Simulation summary

We ran r²SCAN on nickel telluride (Ni$_3$Te$_4$) (C2/m) and found that its average volume per atom is 20 Å³/atom.
We ran r²SCAN on MgHf3N4 (I4/mmm) (+2.25% uniaxial strain along [001]) and found that its average volume per atom is 11 Å³/atom.
When La$_4$RhAg$_3$ intermetallic (Pmm2) ((100) in-plane biaxial strain of -2.25%) is calculated with PET-OMat-S (machine-learned potential), the average volume per atom is 27 Å³/atom.
When lanthanum titanium aluminum oxide (LaTiAl$_2$O$_6$) (P-3m1) is calculated with MACE-MPA-0 (machine-learned potential), the average volume per atom is 12 Å³/atom.
We ran r2SCAN+rVV10 on orthorhombic Ni$_2$Si ([010] axis strained uniaxially by -1%) and found that its average volume per atom is 11 Å³/atom. When unstrained Ni2Si (Pnma) is measured, the volume is 10.87 Å³/atom (diffraction).
We ran r2SCAN+D3(BJ) on Sb2Ga2SSe5 (P-3m1) (-0.5% uniaxial strain along [11-20]) and found that its average volume per atom is 24 Å³/atom.
When Fe$_4$PtMn$_4$ intermetallic (I4/mmm) is calculated with r²SCAN, the average volume per atom is 14 Å³/atom.
We ran HSE06 on potassium lithium chromium oxide (KLiCrO$_4$) (I-4) ((001) in-plane biaxial strain of -1%) and found that its average volume per atom is 18 Å³/atom. Experimentally, unstrained KLiCrO4 (Pna21) has a volume of 15.01 Å³/atom (diffraction).